Formula & Symmetry & System & Theory & Remark & Result & experiment \\
\hline
niobium diselenide (NbSe2) & #194 & - & rev-vdW-DF2 & - & electronic density of states near the Fermi level (within about 0.4 eV) 0.623 states/eV per atom & - \\
BaTiO3 & Amm2 & - & DFT-PBEsol & - & cell volume per atom 12.8 Å³ per atom & volume 12.85 Å³/atom (diffraction) \\
IrRhNiAg & Cmm2 & - & DFT-PBEsol & - & E_f 0.31 eV per atom & - \\
CoFeMnPt & #44 & -1.2% [100] uniaxial strain & HSE12s & doubtful: it relaxed to a cell whose proportions differ from the given one's by over 8% & net magnetization 0.00 μB/atom & - \\
Cs2F2I4Pb & #139 & - & DFT-HSE06 & - & E_f -1.44 eV per atom & - \\
ordered RbSbTe0.5Se1.5 & #1 & - & DFT-r2SCAN & - & conduction-band effective mass 0.48 m_e & - \\
ordered Mg0.25Cd0.75Se0.5Te0.5 & #156 & - & DFT-r2SCAN & - & cell volume per atom 31.7 Å³ per atom & - \\
BaFePdP2 & F222 & - & BLYP & - & calculated energy gap 0.00 eV & - \\